Calculations on Cr5AlSi4 in P4/mmm, #123 with PBEsol+SOC yield a calculated energy gap of 0.0 eV. With DFT-LDA, we obtain for barium hexafluoronickelate(IV) in R-3m, #166 (+3% (0001) biaxial strain) (remark: doubtful) an electron band mass of 1.88 mₑ. With GGA-PBEsol, we obtain for Ca4Mg2As2BiSb in Cm, #8 (uniaxial strain ε = +1% along [001]) a V/N of 28 A^3/atom. With HSE06 hybrid DFT, we obtain for Mg4Ir4Ga2SiGe in I4mm, #107 a calculated energy gap of 0.0 eV. Calculations on Pb4ZnS4Se in R3m with HSE06 hybrid DFT yield a V/N of 25 A^3/atom. With r2SCAN meta-GGA, we obtain for cadmium oxide in P63mc, #186 a V/N of 17 A^3/atom. Experiment gives CdO (Fm-3m) a volume of 12.95 Å³/atom (diffraction). With r2SCAN+SOC, we obtain for Sc4SnSe3 in Cmmm, #65 (-2.25% (010) biaxial strain) a calculated energy gap of 0.0 eV. With GGA-PBEsol, we obtain for VCd3 in Pm-3m, #221 (remark: without LO-TO splitting) a highest phonon wavenumber at q = 0 (without LO–TO splitting) of 184 1/cm. With MACE-MPA-0+D3(BJ) (machine-learned potential), we obtain for Li2MgCdBi2 in P-4m2, #115 a minimum optical phonon frequency ω_min at the Γ point (imaginary modes negative) of 25.48 1/cm. Calculations on Hf5Mo2 in I4/mmm, #139 (at the lattice parameters of Ti5Mo2) with HISS yield a DOS within ~0.2 eV of EF of 0.879 states/eV per atom. With r2SCAN meta-GGA, we obtain for Ni3In in Pm-3m, #221 (+3.6% [110]/[001] shear strain) a calculated energy gap of 0.0 eV. As measured, unstrained Ni3In (P63/mmc) has a band gap of 0 eV (a metal, no gap). With PET-OMAD-S (machine-learned potential), we obtain for Zr2Mo3WO16 in P1, #1 (+0.5% (001) biaxial strain) a V/N of 13 A^3/atom. With MACE-MPA-0 (machine-learned potential), we obtain for B1 cadmium selenide (remark: doubtful: it includes the strain energy of another functional's geometry) a ΔE relative to the NiAs-type structure of -33.82 meV/atom. With r2SCAN meta-GGA, we obtain for calcium molybdate in P4/nbm, #125 a formation energy from the elements of -2.8 eV/atom. Experiment gives CaMoO4 (tetragonal, I41/a) a formation enthalpy of -1546 kJ/mol (298 K). With PET-OMat-S (machine-learned potential), we obtain for YIn2Ga6 in P6/mmm, #191 a minimum optical phonon frequency ω_min at the Γ point (imaginary modes negative) of 14.36 1/cm. Calculations on UFe2Si2 in I4/mmm, #139 with GGA-PBEsol yield a DOS within ~0.2 eV of EF of 0.800 states/eV per atom, a spin polarisation of the electronic states near the Fermi level of -9.43 %, a G_Hill of 85.55 GPa, an aggregate Young's modulus Y (VRH) of 224.1 GPa, a second-order elastic constant C11 of 264.7 GPa and a second-order elastic constant C12 of 217.0 GPa. Calculations on Mo4SeTe7 in Pm with r2SCAN+rVV10 yield a formation energy from the elements of -0.3 eV/atom. With r2SCAN meta-GGA, we obtain for Ca2LaAg2Al7 in R-3m, #166 a formation energy from the elements of -0.4 eV/atom. With r2SCAN meta-GGA, we obtain for ZrAg3 in P4/nmm, #129 a DOS within ~0.2 eV of EF of 0.470 states/eV per atom. With SevenNet-0 (machine-learned potential), we obtain for NaDySSe in R3m a compression modulus of 41 GPa. Calculations on ZrS in P4/nmm (-1% uniaxial strain along [100]) with r2SCAN meta-GGA yield a DOS within ~0.2 eV of EF of 0.647 states/eV per atom, an average Fermi velocity of 4.701 10⁵ m/s, a strain energy Es of 0.457 meV/atom and a uniaxial tensile stress (negative in compression) of -0.825 GPa. With GGA-PBEsol, we obtain for BaSrScRuO6 in F-43m, #216 (remark: not the ground state) a compression modulus of 160 GPa. Calculations on CsCaBi in P4/nmm, #129 (under an applied pressure of 3 GPa) with SG4 yield a compression modulus of 29 GPa. Calculations on MgSn2Se3 in C2/c with GGA-PBEsol yield a formation energy from the elements of -0.7 eV/atom. Calculations on MnFe6Co in P4/mmm, #123 (uniaxial strain ε = +1.5% along [001]) with SevenNet-l3i5 (machine-learned potential) yield a V/N of 11 A^3/atom. With r2SCAN meta-GGA, we obtain for Lu2SSe2 in Immm, #71 an electron band mass of 0.38 mₑ. With LAK, we obtain for CaTaNO2 in I4/mcm, #140 a direction-averaged hole mass mh (harmonic mean) of 0.396 mₑ. With HSE06 hybrid DFT, we obtain for SnSi5N8 in Pm, #6 (+4.5% [010]/[001] shear strain) a strong-absorption edge at α = 10 × 10⁴ cm⁻¹ of 5.884 eV, a reflectance R at λ = 589 nm of 11.00 %, a real part of the complex refractive index at 589 nm of 1.992, a k at 589 nm of 0.000, a real part of the complex refractive index at 193 nm of 2.430 and a k at 193 nm of 0.255. Calculations on BaBiSe2F in P4/nmm, #129 (uniaxial strain ε = +0.5% along [110]) with r2SCAN meta-GGA yield a V/N of 27 A^3/atom. With GGA-PBEsol, we obtain for BaPtO3 in Cmcm a formation energy from the elements of -1.6 eV/atom. Calculations on In2Al3PAs4 in Imm2 with GGA-PBEsol yield a direction-averaged hole mass mh (harmonic mean) of 0.171 mₑ, a G_Hill of 34.58 GPa, an aggregate Young's modulus Y (VRH) of 88.66 GPa, a ν (Hill average) of 0.282 and an estimated Vickers hardness (empirical correlation) of 5.221 GPa. Calculations on C6H16Cu2N2O12 in P-1, #2 (under an applied pressure of 0.5 GPa) with r2SCAN+D3(BJ) yield a V/N of 9 A^3/atom. As measured, C6H16Cu2N2O12 (P-1) at ambient pressure has a volume of 9.22 Å³/atom (293 K, diffraction).